| Crystal | Space group | Theory | Volume [Å³ per atom] | expt. |
|---|---|---|---|---|
| Ti₂O₃ | Fddd | r2SCAN+U | 11.1 | Ti2O3 (R-3c): volume 10.44 Å³/atom (diffraction) |
| WMo₂C₃ | P6̄2m | r²SCAN | 10.4 | - |
| YMn₂Co | Cmcm | r²SCAN | 17.6 | - |
| LaCr₃As₃ | P2₁/m | HSE06+D3 | 18.5 | - |
| ZnRu2O4 | P41212 | r²SCAN | 11.0 | - |
| MgTiTe | I4/mmm | r2SCAN+rVV10 | 22.9 | - |
| Pt₂TiO₆ | Cmmm | HSE06 | 10.6 | - |
| Sc16RuGa6Al9 | I4/mmm | r²SCAN | 18.7 | - |